Simulation summary

[DFT (PBE)] In3Al2As2Sb3 (Imm2), (100) surface, 6.7 Å film: surface energy = 0.5 J/m²
[revPBE] Ba1 Mn2 P2 (I4/mmm), As on the P site, on 1 of 10 sublattice sites: density of states within about 0.4 eV of the Fermi level = 0.673 states/eV per atom, spin polarisation near the Fermi level = -34.42 %, net spin moment of the cell = 14.89 μB, largest spin moment on one atom = 1.579 μB
[PBE+D3(BJ)] ordered Al₀.₇₅Ga₀.₂₅F₃ (Im3̄m) (remark: doubtful: it includes the strain energy of another functional's geometry): energy of mixing from AlF3 and GaF3 in the Pm-3m structure = 9.175 meV/atom
[vdW-DF-cx] Br1 K1 O3 (R3m), neutral Br interstitial, 45-atom host supercell: net spin moment of the cell = 1 μB, largest spin moment on one atom = 0.547 μB
[DFT (PBE)] LiPdGa2 (Fm-3m), (110) surface, 6.6 Å film: density of states within about 0.2 eV of the Fermi level = 0.394 states/eV per atom
[DFT (PBE)] B1 AlN, neutral N interstitial, 32-atom host supercell: largest shift of a host atom = 0.642 Å
[DFT (r2SCAN)] ordered Cd₀.₂₅Hg₀.₇₅Se (P4̄3m) (remark: doubtful: it includes the strain energy of another functional's geometry): formation energy = -0.4 eV per atom
[PET-OMat-S (machine-learned potential)] Al1 As1 In1 Sb1 (Pmm2), neutral missing As atom, vs. pure elements, 32 atoms/cell: formation energy = 2.7 eV
[DFT (PBE)] Mg1 O3 Zn2 (Ama2): volume = 15 Å³ per atom
[SCAN] Ag1 Li2 Sb1 (Cmcm), (100) surface, 12.1 Å thick film: electron affinity = 2.9 eV
[PET-OMat-S (machine-learned potential)] Fe (Fm-3m), (001) surface, 3.4 Å film: surface energy = 2.4 J/m²; vs expt.: Fe (phase not stated): mean surface energy 2.1 J/m² (generally measured just below melting point)
[vdW-DF2] B1 ScN: longitudinal speed of sound in a polycrystal = 9.484 km/s, transverse speed of sound in a polycrystal = 5.886 km/s, elastic Debye temperature = 840.8 K; vs expt.: Debye temperature 721 K
[DFT-LDA] Cr1 Cu1 S2 (R3m), neutral missing Cu atom, vs. pure elements, 28 atoms/cell (remark: doubtful: it includes the strain energy of another functional's geometry): formation energy = 0.2 eV
[DFT-LDA] Mo1 Se4 Te4 W3 (Pmm2), Bi on the Te site (next to 1 Mo and 2 W), on 1 of 8 sublattice sites (remark: doubtful: it includes the strain energy of another functional's geometry): substitution energy = 1.5 eV
[SevenNet-0 (machine-learned potential)] In (Im3̄m): volume = 28 Å³ per atom; vs expt.: In (I4/mmm): volume 25.49 Å³/atom (diffraction)
[PBE+D3(BJ)] Hf1 I2 N2 Zr1 (R3m): elastic constant C13 = 13.72 GPa, elastic constant C33 = 54.91 GPa, elastic constant C44 = 11.10 GPa, Poisson's ratio (Hill average) = 0.282
[PBE+D3(BJ)] Se6 Sn2 Ti1 (P3̄m1), Bi on the Sn site, on 1 of 8 sublattice sites (remark: doubtful): net spin moment of the cell = 0.457 μB, largest spin moment on one atom = 0.022 μB
[r2SCAN+rVV10] NbW3Se8 (Pmm2), neutral Nb-on-W antisite (site 1 of 3), 24-atom cell: density of states within about 0.4 eV of the Fermi level = 0.318 states/eV per atom
[DFT (PBE)] B2 ZrRu, (110) surface, 4.6 Å thick film: theoretical band gap = 0.0 eV
[DFT-LDA] ordered Si₂.₅Ge₀.₅N₄ (Pm) (remark: doubtful: it includes the strain energy of another functional's geometry): energy of mixing from Si3N4 and Ge3N4 in the P63/m structure = 9.589 meV/atom
[rVV10] ordered Mg₀.₅Hg₀.₅Te (R3m), (112̄0) surface, 9.2 Å thick film (remark: doubtful: it includes the strain energy of another functional's geometry): surface energy = 0.4 J/m²
[r2SCAN+D3(BJ)] B4 N3 P1 (R3̄m), two-dimensional structure, 2L: electron affinity = 2.9 eV
[PET-OMat-S (machine-learned potential)] cooperite (PtS): shear modulus (Hill average) = 34.01 GPa, Young's modulus (Hill average) = 92.70 GPa, elastic constant C11 = 168.5 GPa, elastic constant C12 = 39.38 GPa, elastic constant C13 = 104.8 GPa, elastic constant C33 = 255.9 GPa
[PBE+D3(BJ)] Hf3ZrSe8 (P-3m1), P substituting for Se (site 3 of 4), 1 in 24: lattice constant a = 3.712 Å, lattice constant c = 23.96 Å, mean distance from the doped site to its 3 nearest neighbours = 2.538 Å, change in volume per atom = -1.678 %
[r2SCAN+D4] InAlS3 (Cm), sheet, 2 layers (remark: doubtful): electron affinity = 5.4 eV
[DFT (PBEsol)] N1 Ta1 (P6₃/mmc), (101̄0) surface, 5.0 Å thick film: surface energy = 2.4 J/m²
[DFT (PBE)] Al1 In1 N5 Sc3 (Cmcm): volume = 11 Å³ per atom
[DFT (PBE)] ordered Na₀.₅K₀.₅Cl (P4/mmm), neutral missing Na atom, 32-atom host supercell (remark: doubtful: the moment doesn't fit the electron count, so bands are partly filled on this k-mesh): net spin moment of the cell = 0.809 μB, largest spin moment on one atom = 0.053 μB
[DFT (PBEsol)] ZrTe (P-6m2), (11-20) surface, 7.6 Å film (remark: doubtful: it includes the strain energy of another functional's geometry): surface energy = 1.2 J/m²
[WC] Cd1 In4 Mg1 O8 (F4̄3m): electron effective mass = 0.20 electron masses
[PW91] ordered NbAs₀.₅P₀.₅ (Imm2), (100) surface, 8.4 Å thick film: work function = 4.4 eV
[DFT (PBEsol)] Al1 Ga1 In1 N3 (P3m1), (112̄0) surface, 6.5 Å thick film: ionization energy = 5.5 eV